At the HSE level, sodium bismuthide (Fm-3m) shows a calculated smallest valence-to-conduction band separation at the same k-point of 0.12 eV. Experimentally, Na3Bi (6-layer polytype, P63/mmc) has a band gap of 0.07 eV (film, 3 layers, 4.5 K, scanning tunnelling spectroscopy).

At the G0W0 with the Bethe-Salpeter equation (from r2SCAN) level, lithium beryllium phosphate (I-4) (remark: estimated for the indirect exciton, with the direct one at 9.49 eV) shows a calculated optical bandgap at the G0W0/BSE level of 8.93 eV.

According to r2SCAN+rVV10, Rb2PbCr2O8 (R-3m) has a calculated density of 4.98 g cm⁻³, an energy above the convex hull of competing phases of -12 meV/atom and a cohesive energy of 4.71 eV per atom.

At the the Hubbard-I limit (on PBEsol, with multiplets scaled to measurement) level, zircon-type europium(III) phosphate shows a CT energy (filled bands → 4f) of 3.4 eV and a lanthanide valence in the Hubbard-I approximation of 3.